Computed values

According to GGA-PBEsol, PtCoB2 [Pmn21, no. 31] has a V/N of 9.3 Å^3/atom.
According to r2SCAN meta-GGA, GeSi3O8 [C2/m, no. 12] has a V/N of 8.2 Å^3/atom.
At the r2SCAN meta-GGA level, CaZrO3 [Cm, no. 8] (biaxially strained by -0.8% in the (010) plane) shows a V/N of 13.0 Å^3/atom. Measurements on unstrained CaZrO3 (Pm-3m) find a volume of 12.99 Å³/atom (diffraction).
At the rigid-ion Morse (force field) level, SrFe2ZrO6 [P4/mmm, no. 123] (at 3 GPa) shows a V/N of 11.0 Å^3/atom.